Q: What does r²SCAN give for Be2 Mg3 Se2 Te3 (space group R3m) (under biaxial strain of +2% in the (0001) plane, other dimensions fixed)?
A: The hole effective mass (harmonic mean over directions) is 0.511 m_e, the elastic strain energy is 6.661 meV/atom and the mean in-plane normal stress in the tension-positive convention is 1.958 GPa.

Task: estimate the r²SCAN result for Be4 Se5 Te1 Zn2 (space group P3m1).
Answer: hole effective mass (harmonic mean over directions) 0.383 m_e

Q: What does HSE give for ZrGeO4 (space group P4/nbm) (remark: doubtful)?
A: The hole effective mass (harmonic mean over directions) is 2.069 m_e.

Q: What does DFT-LDA give for Cs4 Cu1 Rb1 Sb2 (space group R-3m)?
A: The hole effective mass (harmonic mean over directions) is 0.873 m_e.

Q: What does DFT-LDA give for tungsten disulfide (WS₂) (space group P-6m2) (P = 1.5 GPa)?
A: The hole effective mass (harmonic mean over directions) is 0.857 m_e.
When WS2 (single layer, P63/mmc) is measured, the hole mass is 0.4 m_e (monolayer, film, 110 K, ARPES).

Task: estimate the SOGGA result for MgNa2SnS4 (space group P-42m) (remark: doubtful).
Answer: hole effective mass (harmonic mean over directions) 1.627 m_e

Task: estimate the GGA-PBEsol result for FrRbK2Cl4 (space group P2/m) (remark: doubtful).
Answer: hole effective mass (harmonic mean over directions) 1.646 m_e

Task: estimate the WC result for Ba2 Nb1 O6 Sc1 (space group Amm2) (under biaxial strain of -3% in the (010) plane) (remark: doubtful).
Answer: hole effective mass (harmonic mean over directions) 0.812 m_e

Task: estimate the GGA-PBEsol result for Ba1 O6 Pb1 Zr2 (space group Amm2).
Answer: hole effective mass (harmonic mean over directions) 0.819 m_e, G_VRH 71.74 GPa, VRH Young's modulus 184.1 GPa, polycrystalline Poisson's ratio ν (Hill average) 0.283 and longitudinal sound velocity vl (polycrystalline) 5.772 km s⁻¹

Q: What does SG4 give for La3Y2LuO9 (space group P3m1) (-1.5% biaxial strain in the (10-10) plane) (remark: doubtful)?
A: The hole effective mass (harmonic mean over directions) is 3.892 m_e.

Task: estimate the r²SCAN result for LiAgScAlSe4 (space group Ama2) (remark: doubtful).
Answer: hole effective mass (harmonic mean over directions) 1.101 m_e

Task: estimate the HSE06+D3 result for C₁₀H₁₀O₂S₂ (space group C2/c) (under biaxial strain of +0.75% in the (010) plane) (remark: doubtful).
Answer: hole effective mass (harmonic mean over directions) 3.760 m_e

Task: estimate the GGA-PBEsol result for Ba2 Cu2 O2 S2 Zn1 (space group I4/mmm) (remark: doubtful).
Answer: hole effective mass (harmonic mean over directions) 0.596 m_e

Task: estimate the GGA-PBEsol result for Na₂FeC₅N₆H₄O₃ (space group Pnnm) (under biaxial strain of -1% in the (001) plane) (remark: doubtful).
Answer: hole effective mass (harmonic mean over directions) 5.354 m_e

Task: estimate the rVV10 result for carbon disulfide (CS₂) (space group P4₂/mnm) (P = 4 GPa) (remark: doubtful).
Answer: hole effective mass (harmonic mean over directions) 0.638 m_e

Task: estimate the GGA-PBEsol result for SnGeSTe (space group Pm) (+1.5% uniaxial strain along [010]).
Answer: hole effective mass (harmonic mean over directions) 0.242 m_e

Q: What does TPSS give for Ge4 S3 Sn1 Te2 (space group R3m) (under biaxial strain of +2.4% in the (0001) plane) (remark: doubtful)?
A: The hole effective mass (harmonic mean over directions) is 0.392 m_e.

Task: estimate the r²SCAN result for Al2 Ga1 In1 P3 Sb1 (space group Ima2).
Answer: hole effective mass (harmonic mean over directions) 0.243 m_e and E − E(Pm ordering) -5.399 meV/atom

Q: What does r²SCAN+rVV10 give for Bi1 In1 Se2 (space group R3m) (+1% axial strain in the [1-100] direction)?
A: The hole effective mass (harmonic mean over directions) is 0.239 m_e, the elastic strain energy is 0.374 meV/atom and the uniaxial stress (tension positive) is 0.413 GPa.

Task: estimate the GGA-PBEsol result for Al4 S1 Se4 Te1 (space group Pmm2) (under biaxial strain of -3% in the (100) plane).
Answer: hole effective mass (harmonic mean over directions) 0.496 m_e, elastic strain energy 9.987 meV/atom and mean in-plane normal stress in the tension-positive convention -1.969 GPa

Q: What does DFT-LDA give for YIn3AlN5 (space group Imm2) (on the lattice of ScIn3AlN5)?
A: The hole effective mass (harmonic mean over directions) is 0.610 m_e.

Q: What does MGGAC give for Cd2 Pb1 Se2 Te1 (space group P3m1)?
A: The hole effective mass (harmonic mean over directions) is 0.527 m_e and the 50th-percentile optical transition energy is 4.706 eV.

Task: estimate the GGA-PBEsol result for H1 La1 S1 (space group P-6m2) (P = 3 GPa).
Answer: hole effective mass (harmonic mean over directions) 0.400 m_e

Task: estimate the optPBE-vdW result for Br2 La2 Sn1 (space group R-3m).
Answer: hole effective mass (harmonic mean over directions) 0.721 m_e, G_VRH 11.47 GPa, VRH Young's modulus 29.18 GPa, elastic stiffness coefficient c11 55.36 GPa and elastic stiffness coefficient c12 16.80 GPa